First-principles data

compound; symmetry; system; functional; result; experiment
tetragonal lanthanum silver oxysulfide; P4/nmm; -; PET-OMAD-S (machine-learned potential); "single-crystal elastic constant C44 30.50 GPa; ν_H 0.315; polycrystalline longitudinal elastic wave velocity v_l 4.310 km/s; transverse acoustic velocity v_T in polycrystalline form 2.242 km/s; Debye temperature from elastic constants 283.2 K"; -
orthorhombic La2HfN; Immm; -; r2SCAN; formation energy from the elements -0.80 eV/atom; -
rock-salt TiC; Fm-3m; +1% uniaxial strain along [111]; PBEsol; lowest zone-center optical phonon frequency (negative if imaginary) 532.0 cm⁻¹; -
B2 CoGa; -; +1% biaxial strain in the (111) plane; N12-SX; "electronic density of states near the Fermi level (within about 0.2 eV) 0.258 states/eV per atom; average Fermi velocity 5.487 10⁵ m/s; strain energy per atom 2.715 meV per atom; mean in-plane normal stress in the tension-positive convention 4.020 GPa"; -
tetragonal LaAuGa3; I4mm; on the lattice of LaNiGa3; PBEsol; calculated band gap 0.00 eV; -
cubic NaMoAl2F6; Fm-3m; -; PBEsol; average electron effective mass 0.46 m_e; -
tetragonal ordered In0.5Ga0.25Al0.25Sb; I-4; -; r2SCAN; average electron effective mass 0.04 m_e; -
InB4P4Sb; I-4; on the lattice of GaB4P4Sb; PBEsol; calculated smallest direct gap 1.417 eV; -
Y2ScInN4; P4mm; +2% biaxial strain in the (001) plane, other dimensions held; SCAN; "strain energy per atom 12.78 meV per atom; mean in-plane normal stress in the tension-positive convention 7.357 GPa"; -
rhombohedral BaCaAsBr; R-3m; -; PBEsol; average electron effective mass 0.65 m_e; -
hexagonal cesium orthoarsenate; P6_3; -; SevenNet-0 (machine-learned potential); V/N 31.2 Å³ per atom; Cs3AsO4 (Pnma): volume = 23.30 Å³/atom (diffraction)
hexagonal zirconium dialuminide; P6/mmm; -4.5% uniaxial strain along [1-100]; PBEsol; calculated band gap 0.00 eV; unstrained ZrAl2 (P63/mmc): band gap = 0 eV (a metal, no gap)
tetragonal K2CdSiSe4; I-42m; -; PBEsol; static dielectric constant 9.2; -
tetragonal PdCuAsO; P4/nmm; -; PBEsol+DMFT; "maximum PM-phase persistent d-shell moment 0.397 μ_B; largest instantaneous d-electron local moment 0.863 μ_B; quasi-particle mass in units of the bare band mass 1.762"; -
tetragonal calcium ferrate(VI); I-4; on the lattice of CaRuO4; HSE06; lowest zone-center optical phonon frequency (negative if imaginary) 105.1 cm⁻¹; -
tetragonal beryllia; P4_2/mnm; -; WC; energy difference ΔE with respect to the zincblende phase 13.61 meV per atom; -